First-principles data

Compound & Symmetry & System & Theory & Remark & Result & measured \\
\hline
AlSiSb & P3m1 & under biaxial strain of +3% in the (11-20) plane, other dimensions fixed & r2SCAN & - & energy relative to the unstrained cell 22.11 meV/atom; mean in-plane stress, positive in tension 4.199 GPa & - \\
Li7Mg5Ni4Ag2 & Cm & -1% biaxial strain in the (001) plane & r2SCAN & - & lattice constant a 17.67 Å; lattice constant b 4.366 Å; lattice constant c 7.539 Å; density 3.855 g/cm³; mean distance to the nearest neighbour 2.598 Å; shortest distance from Ni to its first shell of neighbours 2.574 Å & - \\
C$_{10}$H$_6$O$_6$ & C2/c & - & r2SCAN+D3(BJ) & doubtful & lattice constant c 10.07 Å; shortest distance from O to its first shell of neighbours 1.010 Å & a = 13.226, b = 6.747, c = 10.358 Å (296 K, X-ray diffraction, on the paper's own axes) \\
SrKCO$_3$F & P-6m2 & (0001) biaxial strain, ε = -3% & WC & - & volume 15.1 Å³ per atom & unstrained SrKCO3F (P-6m2): volume = 16.07 Å³/atom (293 K, diffraction) \\